Calculated properties

pyromorphite (Pb$_{5}$(PO$_{4}$)$_{3}$Cl)
functional: DFT (PBEsol)
ΔH$_{f}$: -1.91 eV/atom

cubic VO
functional: RPBE
average volume per atom: 9.9 A^3/atom
measured: volume = 8.74 Å³/atom (diffraction)

Co1 Li3 Mn1 Ni1 O6 (space group C2, no. 5)
functional: HSEsol
a: 4.901 Å
cell parameter along the b axis: 8.465 Å
cell length c: 4.961 Å
interaxial angle β: 109.36 degrees

hexagonal La$_{2}$O$_{2}$S, at the r2SCAN geometry
functional: DD-r²SCANH with spin-orbit coupling
calculated electronic band gap: 4.67 eV

rutile MnF2 (space group P42/mnm)
functional: revPBE+D3
remark: D3 may have made this false; without LO-TO splitting
maximum zone-center phonon frequency (no LO-TO splitting): 452 cm-1
measured: highest zone-centre phonon = 480.5 cm⁻¹ (rutile, antiferromagnetic, 5 K, Raman scattering)

Cs2 Mg1 Se8 Sn3 (space group P2$_{1}$2$_{1}$2$_{1}$, no. 19)
functional: LAK
average volume per atom: 35.7 A^3/atom
measured: volume = 33.29 Å³/atom (293 K, diffraction)

ZnAl2O4 spinel (space group Fd-3m)
functional: DFT (r2SCAN)
calculated E$_{g}$^dir: 4.77 eV

baghdadite (Ca$_{3}$ZrSi$_{2}$O$_{9}$)
functional: PBE0
ΔH$_{f}$: -3.27 eV/atom